## ordered In0.5Al0.5N [Pmn21, no. 31], neutral interstitial indium (In_i), 32-atom cell, from the pure elements
RPBE results
remark: doubtful: it includes the strain energy of another functional's geometry
defect formation enthalpy ΔHf: 7.96 eV

## Al3Zn [Pm-3m], (111) surface, 11.6 Å film
PET-MAD-S 1.6 (machine-learned potential) results
surface energy σ: 0.90 J m-2

## La5YO9 [P3m1], neutral La vacancy (site 5 of 5), 45-atom cell, from the pure elements
SevenNet-l3i5 (machine-learned potential) results
defect formation enthalpy ΔHf: 11.41 eV

## C2SiV [P3m1, no. 156], (11-20) facet, 7.8 Å film
r²SCAN results
EA: 4.37 eV

## Ni [Fm-3m], (110) surface, 11.2 Å film
GGA-PBE results
work function φ: 4.50 eV
measured: work function = 5.04 eV (fcc, single crystal, (110) face, photoemission)

## Ga2InMn3Ni6 [P-3m1, no. 164], (10-10) facet, 7.2 Å film
PET-OMat-S (machine-learned potential) results
surface energy σ: 1.70 J m-2

## Al6Fe [Cmcm, no. 63], neutral interstitial oxygen (O_i), 28-atom cell
GGA-PBEsol results
largest atomic shift in the host crystal: 0.442 Å

## CoFe2Ni [P4/mmm, no. 123], (110) facet, 5.1 Å film
vdW-DF-C09 results
work function φ: 4.59 eV

## LuS [P63/mmc, no. 194], (10-10) facet, 15.7 Å film
BLYP results
work function φ: 3.35 eV

## BiInTe3 [C2/m, no. 12]
r2SCAN+D4 results
atomic volume: 33.5 Å^3/atom

## ordered Sn0.5Ge0.5O2 [Cmmm, no. 65]
GGA-PBE results
atomic volume: 11.1 Å^3/atom

## cristobalite-like BO4P
DFT-LDA results
atomic volume: 10.1 Å^3/atom
measured: volume = 10.38 Å³/atom (diffraction)